At the r2SCAN meta-GGA level, NiTi₂Si₂ (space group No. 127) shows an a of 5.964 Å, a cell length c of 3.861 Å, a theoretical density of 5.093 g cm⁻³ and a nearest-neighbor distance averaged over all atoms of 2.398 Å.

According to r2SCAN meta-GGA, AgAuZrMg (space group No. 216) has an a of 6.695 Å, a theoretical density of 9.305 g cm⁻³ and a nearest-neighbor distance averaged over all atoms of 2.899 Å.

According to r2SCAN meta-GGA, Zn₂Sr₃Ba (space group No. 99) has an a of 3.997 Å, a cell length c of 14.60 Å, a theoretical density of 3.780 g cm⁻³ and a nearest-neighbor distance averaged over all atoms of 3.385 Å.

According to r2SCAN meta-GGA, Ru₃V₂ (space group No. 139) has an a of 2.981 Å, a cell length c of 15.27 Å, a theoretical density of 9.912 g cm⁻³ and a nearest-neighbor distance averaged over all atoms of 2.497 Å.

At the HSE06 hybrid DFT level, Zn₄SeS₂Te (space group No. 8) shows an a of 14.88 Å, a b of 4.013 Å, a cell length c of 6.939 Å, a theoretical density of 4.819 g cm⁻³, a nearest-neighbor distance averaged over all atoms of 2.406 Å and an angle β between the conventional lattice vectors a and c of 117.8 degrees.

At the r2SCAN meta-GGA level, ZrSSe (space group No. 62) shows an a of 9.831 Å, a b of 3.934 Å, a cell length c of 6.799 Å, a theoretical density of 5.109 g cm⁻³ and a nearest-neighbor distance averaged over all atoms of 2.646 Å.

At the r2SCAN meta-GGA level, GaIn₃TeS₃ (space group No. 6) (biaxial ε∥ = +1.5%, (001) plane) shows an a of 4.970 Å, a b of 4.063 Å, a cell length c of 10.63 Å, a theoretical density of 4.936 g cm⁻³, a nearest-neighbor distance averaged over all atoms of 2.514 Å and a shortest center-to-vertex distance in the Ga coordination polyhedron of 2.325 Å.

At the HSE06 hybrid DFT level, NbCuO₃ (space group No. 12) shows an a of 9.560 Å, a b of 8.548 Å, a cell length c of 6.877 Å, a theoretical density of 4.836 g cm⁻³, a nearest-neighbor distance averaged over all atoms of 1.838 Å and an angle β between the conventional lattice vectors a and c of 88.11 degrees. When it is measured, a = 9.499, b = 8.439, c = 6.768 Å (powder X-ray diffraction, on the paper's own axes).